First-principles data

When InS (β, orthorhombic) is measured, the smallest direct gap is 2.58 eV. Within PBE0@PBE, hexagonal indium(II) sulfide (P-6m2) is found to have a calculated lowest direct band-gap energy E<sub>dir</sub> of 2.173 eV.
Within WC, substitutional Se on the S site (Se<sub>S</sub>) in tetragonal TaNbS<sub>8</sub> (P422) (12.5% Se) is found to have a mean density of states in a window of roughly ±0.4 eV centred on E<sub>F</sub> of 0.249 states/eV per atom.
Within HSE06, the (11-20) surface of InGaAlAs3 (P3m1) (6.2 Å film) is found to have a calculated lowest direct band-gap energy E<sub>dir</sub> of 1.276 eV.
Within LDA, the orthorhombic digallium trisulfide(110) surface (Imm2) (13.7 Å film) is found to have a specific surface energy of 0.59 J/m2.
V substituting for Ta in TaSe2 (P63/mmc) (1 in 8) was studied in LDA (remark: doubtful), where its energy of substitution equals 0.44 eV.
Within r²SCAN, a neutral Si-site vacancy (V<sub>Si</sub>) (site 5 of 8) in monoclinic Ge<sub>3</sub>Si<sub>4</sub> (Cm) (42-atom cell, Si-rich) (remark: doubtful: it includes the strain energy of another functional's geometry) is found to have an energy of formation of 3.52 eV.
A neutral Al vacancy in a sheet of AlSb (36-atom cell) was studied in WC, where its mean density of states in a window of roughly ±0.4 eV centred on E<sub>F</sub> equals 0.494 states/eV per atom.
Within r²SCAN, the orthorhombic In<sub>5</sub>NP<sub>3</sub>As(010) surface (Imm2) (6.1 Å film) is found to have an E<sub>vac</sub> − E<sub>CBM</sub> of 4.66 eV.
orthorhombic CoPtAl<sub>2</sub> (Pmc2<sub>1</sub>) was studied in LDA, where its mean density of states in a window of roughly ±0.2 eV centred on E<sub>F</sub> equals 0.576 states/eV per atom.
the rhombohedral RbLaF<sub>4</sub>(11-20) surface (R-3m) (8.3 Å film) was studied in PBEsol+D3(BJ), where its calculated lowest direct band-gap energy E<sub>dir</sub> equals 6.188 eV.
Experiment gives bulk K2SiF6 (Fm-3m) an optical gap of 9.6 eV (powder, 7.3 K, exciton peak in synchrotron VUV luminescence excitation spectrum). Within HSE06@PBE, the cubic KSF(110) surface (Fm-3m) (11.4 Å film) is found to have a calculated lowest direct band-gap energy E<sub>dir</sub> of 8.988 eV.
Within PBE, Te substituting for As in Al3PAs2 (Imm2) (1 in 10) is found to have an energy of substitution of 1.20 eV.
A (11-20) film of potassium bismuth disulfide (about 10 Å thick, with Na for the outermost K) was studied in LDA, where its ionization potential equals 5.02 eV.
Experimentally, undoped PbFCl (P4/nmm) has a band gap of 5.2 eV (single crystal, reflection spectroscopy). Within PBE0@PBE, In substituting for Pb in matlockite (PbFCl) (P4/nmm) (under -1.5% of biaxial strain in the (001) plane, 12.5% In) (remark: doubtful) is found to have a calculated width of the largest electronic gap close to E<sub>F</sub> of 1.974 eV.
Within PBEsol, the trigonal PbGeCSi(11-20) surface (P3m1) (3.8 Å film) is found to have an E<sub>vac</sub> − E<sub>CBM</sub> of 3.93 eV.
Within MACE-MPA-0 (machine-learned potential), hexagonal MgAl<sub>7</sub> (P-6m2) is found to have an average volume per atom of 17.2 A^3/atom.
Substitutional vanadium on the Nb site (site 5 of 7) in orthorhombic TaNb<sub>7</sub>N<sub>8</sub> (Pmm2) (7.14% V) was studied in PBE, where its mean density of states in a window of roughly ±0.4 eV centred on E<sub>F</sub> equals 0.217 states/eV per atom.
Within PBE, the (11-20) surface of PdNiGe (P3m1) (6.1 Å film) is found to have a mean density of states in a window of roughly ±0.2 eV centred on E<sub>F</sub> of 0.598 states/eV per atom.
Experiment gives Sb2Se3 (Pnma) an electron affinity of 4.15 eV. Within PBE+D3(BJ), a sheet of orthorhombic diantimony triselenide (Pnma) (1 layer) is found to have an E<sub>vac</sub> − E<sub>CBM</sub> of 4.36 eV.
Within PBEsol, HfWCN (P3m1) is found to have a Debye temperature derived from elastic moduli of 546.0 K.
Within BLYP+D3, a neutral Si-site vacancy (V<sub>Si</sub>) (site 1 of 2) in orthorhombic SnSi<sub>3</sub>O<sub>8</sub> (Immm) (36-atom cell, from the pure elements) (remark: doubtful: it includes the strain energy of another functional's geometry) is found to have an energy of formation of 13.14 eV.
the rhombohedral MgZnO<sub>2</sub>(11-20) surface (R3m) (9.7 Å film) was studied in PBE+D3(BJ), where its E<sub>vac</sub> − E<sub>CBM</sub> equals 3.19 eV.
Within RPBE, the (111) facet of cubic diamond (carbon) (10.3 Å film, hydrogen-capped) is found to have an E<sub>vac</sub> − E<sub>CBM</sub> of 0.86 eV.
monoclinic Pt<sub>3</sub>Ni<sub>4</sub> (C2/m) was studied in MEAM (force field), where its B<sub>0</sub> equals 221 GPa.
A neutral Al-site vacancy (V<sub>Al</sub>) in rhombohedral InAlO<sub>3</sub> (R32) (40-atom cell) was studied in PBE, where its net μ<sub>spin</sub> per cell equals 3.001 μ_B and its max. atomic spin moment m<sub>s</sub> equals 0.267 μ_B.
Within PBEsol, the orthorhombic CoFe(100) surface (Cmmm) (6.9 Å film) is found to have a mean density of states in a window of roughly ±0.2 eV centred on E<sub>F</sub> of 1.017 states/eV per atom, a degree of spin polarisation around E<sub>F</sub> of -80.34 % and a max. atomic spin moment m<sub>s</sub> of 2.913 μ_B.
Neutral Ge on the Te site (Ge<sub>Te</sub>) in a sheet of Ge<sub>4</sub>S<sub>2</sub>SeTe (32-atom cell) was studied in PBE+rVV10L, where its work function φ equals 4.39 eV.
A neutral Sn vacancy (site 2 of 2) in Sn3SiO8 (Cmmm) (24-atom cell, from the pure elements) was studied in MACE-MPA-0 (machine-learned potential), where its energy of formation equals 10.81 eV.
Fe substituting for Ni (site 2 of 2) in Ni4AgZn5 (P4/mmm) (25% Fe) was studied in r²SCAN, where its mean density of states in a window of roughly ±0.4 eV centred on E<sub>F</sub> equals 0.397 states/eV per atom, its degree of spin polarisation around E<sub>F</sub> equals -15.24 %, its net μ<sub>spin</sub> per cell equals 2.46 μ_B and its max. atomic spin moment m<sub>s</sub> equals 2.971 μ_B.
Within PBEsol, orthorhombic Y<sub>3</sub>BiO<sub>4</sub>Se<sub>2</sub> (Amm2) is found to have a harmonic average of the effective mass of holes over crystal directions of 0.670 m_0, a modulus of rigidity (Hill average) of 34.80 GPa, a polycrystalline Young's modulus (Hill) of 92.25 GPa, a Voigt-Reuss-Hill Poisson ratio ν<sub>VRH</sub> of 0.325, a longitudinal sound speed in the polycrystalline material of 4.490 km/s and a polycrystalline transverse sound velocity of 2.284 km/s.
In experiments on MgGeN2 (Pna21), the band gap is 4.28 eV (film, optical transmittance). the orthorhombic magnesium germanium nitride(010) surface (6.6 Å film) was studied in PBE+D3, where its calculated VBM–CBM gap equals 2.10 eV.
Within LDA, the (010) surface of Ga3Al2P5 (Cm) (3.8 Å film) is found to have an ionization potential of 5.91 eV.